Calculated properties

According to RPA@r2SCAN, LaCoH6 (R-3m) has a ΔHf of -0.35 eV/atom. At the r²SCAN level, RbClF6 (R-3m) (on the lattice of RbBrF6) shows a static dielectric constant κ of 10.4. At the GGA-PBEsol level, NaICl2 (C2/c) shows a lowest q = 0 optical phonon frequency ν_opt (minus sign if imaginary) of 27.57 cm-1. When unstrained As2Se3 (phase not stated) is measured, the smallest direct gap is 2.2 eV (single crystal, optical absorption and photoconduction). According to HSE06+D3(BJ), As2Se3 (Pnma) (on the lattice of As2S3) has a calculated direct band gap of 1.256 eV. At the LDA level, thallium metal (P6_3/mmc) shows an electronic DOS in a window of about ±0.2 eV centered on the Fermi energy of 0.393 states/eV per atom and an average Fermi velocity of 12.06 10⁵ m/s. According to PET-OMAD-S (machine-learned potential), In2BiAs (I-42d) has a lowest q = 0 optical phonon frequency ν_opt (minus sign if imaginary) of 27.72 cm-1, an isotropic average of the lattice thermal conductivity tensor at room temperature of 3.245 W/(m K), a lattice thermal conductivity perpendicular to the c axis at room temperature of 3.331 W/(m K), a κph ∥ c at room temperature of 3.073 W/(m K) and a direction-averaged lattice contribution to the thermal conductivity at room temperature with every element isotopically pure of 3.246 W/(m K). According to MS-PBEl, NbTa2Mo5 (I4/mmm) has an electronic DOS in a window of about ±0.2 eV centered on the Fermi energy of 0.487 states/eV per atom. At the LDA level, ordered WGe0.5Si1.5 (P4mm) shows an electronic DOS in a window of about ±0.2 eV centered on the Fermi energy of 0.114 states/eV per atom. At the r²SCAN level, Ru5Ni (P-6m2) shows a volume per atom of 13.1 A^3/atom. According to AM05, WC-type ruthenium monoboride (ε_biax = +2% in the (10-10) plane) has a volume per atom of 10.1 A^3/atom. At the r²SCAN level, Hf3ZrGe4Sb4 (I4mm) shows an electronic DOS in a window of about ±0.4 eV centered on the Fermi energy of 0.323 states/eV per atom. Measurements on unstrained NbC (Fm-3m) find a band gap of 0 eV (a metal, no gap). At the GGA-PBEsol level, rock-salt niobium(IV) carbide (Fm-3m) (under biaxial strain of +2% in the (110) plane, other dimensions fixed) shows a calculated band gap of 0.00 eV. According to PBEsol+SOC, ordered In0.5Ga0.5Sb (Pmm2) has an electronic DOS in a window of about ±0.2 eV centered on the Fermi energy of 0.384 states/eV per atom. At the HSE level, BaYF5 (P4/mmm) (ε_biax = -0.75% in the (001) plane) shows a calculated band gap of 8.76 eV. According to r2SCAN+D3(BJ)-ATM, ordered Mg0.75Zn0.25Te (P-43m) (ε_biax = +4.5% in the (111) plane) has a volume per atom of 33.8 A^3/atom. According to r²SCAN, Hf3Se2 (I4/mmm) (uniaxial [110] strain of +1.5%) has an electronic DOS in a window of about ±0.2 eV centered on the Fermi energy of 0.299 states/eV per atom. At the r²SCAN level, MoCuNi2 (I4/mmm) (in the MoPtNi2 lattice) shows an average nearest-neighbour interatomic distance of 2.622 angstrom and an average distance from the Cu site to its 12 nearest neighbors of 2.630 angstrom. At the GGA-PBEsol level, ordered Al0.5Ga0.5N (Cm) shows a calculated band gap of 2.91 eV. Experiment gives SnO2 (Pbcn) a band gap of 3.74 eV (film, optical transmission). At the r²SCAN level, alpha-PbO2-type SnO2 (Pbcn) (+1.6% biaxial strain in the (001) plane) shows a calculated band gap of 1.88 eV. At the HSE level, ScPtPdIn (F-43m) shows a calculated band gap of 0.00 eV. According to r²SCAN, Ag2ZnGeTe2Se2 (P1) has a harmonic mean of the directional hole effective masses of 0.170 m_e. At the mTASK level, aluminum monoxycarbide (P-4m2) shows a calculated band gap of 2.20 eV. According to GGA-PBEsol, SrAuSb (P-6m2) has a ΔHf of -0.86 eV/atom. At the r²SCAN level, K2CdSiS4 (C2) shows a volume per atom of 26.3 A^3/atom. According to r2SCAN+SOC, Pt5In (P-62m) has a volume per atom of 16.0 A^3/atom. At the LDA level, aluminum monoselenide (R-3m) shows a volume per atom of 24.1 A^3/atom. At the r²SCAN level, BeSiSb2 (I-42d) shows an elastic modulus C13 of 39.79 GPa, an elastic modulus C33 of 107.3 GPa, an elastic modulus C44 of 53.97 GPa, a VRH Poisson's ratio of 0.211, a polycrystalline longitudinal sound velocity of 5.081 km s⁻¹ and a polycrystalline shear wave velocity of 3.074 km s⁻¹. According to PET-MAD-S 1.6 (machine-learned potential), ordered Cd0.5Hg0.5Se (P-4m2) has an isotropic average of the lattice thermal conductivity tensor at room temperature of 0.720 W/(m K), a lattice thermal conductivity perpendicular to the c axis at room temperature of 0.777 W/(m K), a κph ∥ c at room temperature of 0.606 W/(m K) and a direction-averaged lattice contribution to the thermal conductivity at room temperature with every element isotopically pure of 0.723 W/(m K). At the optB86b-vdW level, Mg3Cd2ZnTe6 (P3m1) (remark: doubtful: it includes the strain energy of another functional's geometry) shows a ΔHf of -0.62 eV/atom. At the r2SCAN+D3(BJ)-ATM level, CaAg2In (I4/mmm) shows a volume per atom of 21.1 A^3/atom. According to r²SCAN, PtPN (P2_13) has a ΔHf of -0.37 eV/atom. At the HSE12s level, Cu3AsSe3S (R3m) (at 2 GPa) shows a calculated band gap of 0.00 eV.